Calculations on Sr2TiSnO6 (Fm-3m, no. 225) (+1% (001) biaxial strain) with DFT (PBEsol) yield a density of 5.695 g/cm³, a mean distance to the nearest neighbour of 2.131 Å, a shortest distance from Sn to its first shell of neighbours of 2.024 Å, a longest distance from Sn to its first shell of neighbours of 2.053 Å and a strain normal to the (001) plane of -0.578 %.
Calculations on CaMgTe4 (P2_1/c, no. 14) with PET-OMAD-S (machine-learned potential) (remark: without LO-TO splitting) yield a highest zone-center phonon frequency of 229 cm-1.
With DFT (PBE), we obtain for tridymite-type AlPO4 (P6_3mc, no. 186) (+2.4% (0001) biaxial strain) a mean electron effective mass of 0.58 m_e.
Calculations on K2PtSeS (Pmmm, no. 47) (under biaxial strain of -2.4% in the (001) plane, other dimensions fixed) with PET-OMat-S (machine-learned potential) yield a lowest optical phonon at the zone centre (negative if imaginary) of 33.68 cm⁻¹.
Calculations on PTaC2 (P63mc) with LAK (remark: doubtful: it includes the strain energy of another functional's geometry) yield a formation energy of 0.36 eV/atom.
Calculations on PbTi2HfO6 (P4/mmm) with DFT (PBEsol) yield a density of states within about 0.2 eV of the Fermi level of 0.680 states/eV per atom and a largest spin moment on one atom of 0.012 μB.
With WC, we obtain for Li2TaSe2 (P-4m2, no. 115) a formation energy of -0.42 eV/atom.
Measurements on CdGa2Se4 (I-4) find a band gap of 2.43 eV. Calculations on defect chalcopyrite CdGa2Se4 (I-4, no. 82) with HSE06@PBE yield a calculated band gap of 2.26 eV.
With HSE06@PBE, we obtain for Al2AsSb (R3m, no. 160) (under +3.6% shear between [0001] and [1-100]) a calculated smallest direct gap of 1.059 eV.
Calculations on Ag3Sb (Pm-3m, no. 221) (10 GPa) with DFT (PBEsol) yield a density of states within about 0.2 eV of the Fermi level of 0.273 states/eV per atom.
With r2SCAN+D3(BJ), we obtain for Mo2Se3Te (P-3m1, no. 164) an energy relative to the P3m1 order with 6% unlike pairs of 1.176 meV/atom.
With DFT (PBEsol), we obtain for Ga5ScN6 (R3, no. 146) a bulk modulus of 177 GPa.
In the lab, InP (F-43m) shows a volume of 25.27 Å³/atom (diffraction). Calculations on zinc-blende InP (F-43m, no. 216) with PET-MAD-S 1.6 (machine-learned potential) yield a volume of 25.7 Å³/atom.
Calculations on In4Al2As5Sb (Cm, no. 8) with PBEsol+D3 yield a calculated band gap of 0.00 eV.
Calculations on NaLiBi2Se4 (P4mm) with mBJ yield a calculated smallest direct gap of 0.520 eV.
With r2SCAN meta-GGA, we obtain for YRu4Al8 (I4/mmm) (remark: doubtful: it includes the strain energy of another functional's geometry) a formation energy of -0.60 eV/atom.
With DFT (PBE), we obtain for Ta3Hg (Pm-3m) a density of states within about 0.2 eV of the Fermi level of 1.239 states/eV per atom and a mean Fermi velocity of 3.708 10⁵ m/s.
Calculations on In2V2O3S3 (C2) with DFT (PBE) yield a net magnetic moment of 0.39 μB/atom.
With r2SCAN meta-GGA, we obtain for Cs3Sr (Pm-3m) (on the lattice of Rb3Sr) a bulk modulus of 5 GPa.
With SevenNet-l3i5 (machine-learned potential), we obtain for Na4Mn4PAs3 (P4mm, no. 99) (+1.6% (100) biaxial strain) an energy relative to the unstrained cell of 1.237 meV/atom and a mean in-plane stress, positive in tension of 0.652 GPa.
Calculations on SnZrO3 (P4mm, no. 99) with DFT (PBEsol) yield a lowest optical phonon at the zone centre (negative if imaginary) of -116.6 cm⁻¹, a mean electronic relative permittivity of 6.490, a long-wavelength refractive index (mean over directions) of 2.548 and a birefringence (extraordinary less ordinary index) of -0.064.
Calculations on LiHg2Si2 (P4/mbm) with DFT (PBE) yield a density of states within about 0.2 eV of the Fermi level of 0.400 states/eV per atom.
With r2SCAN meta-GGA, we obtain for SnSi3O8 (C2/m, no. 12) (-3% (010) biaxial strain) a hole mass (harmonic mean over directions) of 1.273 m_e and a mean in-plane stress, positive in tension of -17.20 GPa.
With PBE+D3(BJ), we obtain for WMo3Se8 (Imm2) (+1.6% biaxial strain in the (010) plane, other dimensions held) (remark: doubtful) a mean electron effective mass of 0.58 m_e.
With SevenNet-l3i5 (machine-learned potential), we obtain for SiTi (I-4m2) a volume of 15.8 Å³/atom.
Calculations on Pd4SiGe3 (I4mm, no. 107) (-1.6% uniaxial strain parallel to [100]) with PBE+rVV10L yield a volume of 15.4 Å³/atom.
With MACE-MPA-0 (machine-learned potential), we obtain for NbVO4 (Cmmm, no. 65) (+0.75% uniaxial strain parallel to [001]) a volume of 11.7 Å³/atom.
With DFT (PBEsol), we obtain for Ti6BSi2 (P-62m, no. 189) (+0.8% (0001) biaxial strain) a density of states within about 0.2 eV of the Fermi level of 0.641 states/eV per atom, an energy relative to the unstrained cell of 1.662 meV/atom and a mean in-plane stress, positive in tension of 2.390 GPa.
Calculations on Cr2Te3 (R-3, no. 148) with PET-OMat-S (machine-learned potential) yield a bulk modulus of 34 GPa.
With DFT (PBE), we obtain for InCuO (Pma2, no. 28) (2 GPa) a density of 6.531 g/cm³, a mean distance to the nearest neighbour of 2.021 Å, a shortest distance from O to its first shell of neighbours of 1.839 Å, a longest distance from O to its first shell of neighbours of 1.863 Å and a change in volume of -9.132 %.
Calculations on NbTi3Si4 (Pmmm, no. 47) with DFT (PBEsol) yield a formation energy of -0.57 eV/atom.
Calculations on YSc2Al2N5 (R3m, no. 160) with DFT (PBEsol) (remark: doubtful: the gap is so narrow that the bands may be inverted) yield a hole mass (harmonic mean over directions) of 0.428 m_e.